FeCo (Cmmm, orthorhombic), (001) biaxial strain, ε∥ = -3%, ε⊥ = 0 by PBE => net magnetization 2.14 Bohr magnetons per atom [observed: unstrained FeCo (Pm-3m): saturation moment per atom 2.4 μB (nearly complete atomic order)]
Gd2RhCuZn2 (Pnma) by PBE+U => net magnetization 2.45 Bohr magnetons per atom
Sn6Mn6Hf (P6/mmm, hexagonal), biaxially strained by -0.75% in the (0001) plane by WC => net magnetization 1.02 Bohr magnetons per atom
V2FeAuO8 (P21/m, monoclinic) by r²SCAN => net magnetization 0.00 Bohr magnetons per atom
Pb2TiBeCa (P4/nmm, tetragonal) by LDA (VWN) => net magnetization 0.20 Bohr magnetons per atom
Sr2HfRuO6 (P4/mmm), at 5 GPa by r²SCAN => net magnetization 0.20 Bohr magnetons per atom
NiCuCl4 (Cmmm, orthorhombic), in the CuFeCl4 lattice by revPBE => net magnetization 0.17 Bohr magnetons per atom
MnCdSe2 (R3m, rhombohedral) by PBE (remark: not the ground state) => net magnetization 1.25 Bohr magnetons per atom
TiMn2NbO8 (Cmmm) by HSEsol (remark: not the ground state) => net magnetization 0.58 Bohr magnetons per atom
SnMn6GeC2 (P4/mmm, tetragonal), biaxially strained by -3% in the (001) plane by PBE => net magnetization 0.60 Bohr magnetons per atom [observed: unstrained MnSn0.166667Ge0.166667C0.333333 (alloy, Pm-3m): saturation moment per atom 0.144 μB (1.8 K, isothermal magnetization M(H))]
Ni2PtMn3Sb3 (P3m1, trigonal) by PW91 => net magnetization 1.33 Bohr magnetons per atom
B8 iron(II) oxide by HSE06 => net magnetization 0.00 Bohr magnetons per atom
rock salt terbium nitride, -1.6% strain applied along the [111] axis by PBEsol => net magnetization 3.04 Bohr magnetons per atom [observed: unstrained TbN (Fm-3m): saturation moment per atom 4.25 μB (low-temperature saturation moment)]
VPt3 (Pm-3m) by LDA => net magnetization 0.32 Bohr magnetons per atom [observed: saturation moment per atom 0.0253 μB (Cu3Au type, atomically ordered)]
A-site-ordered perovskite BaLaCo2O6 (P4/mmm) by AM05 (remark: doubtful) => net magnetization 0.44 Bohr magnetons per atom [observed: saturation moment per atom 0.3 μB (5 K, SQUID magnetometry)]
Mn2ScYO6 (P-3m1, trigonal) by PBEsol (remark: not the ground state) => net magnetization 0.80 Bohr magnetons per atom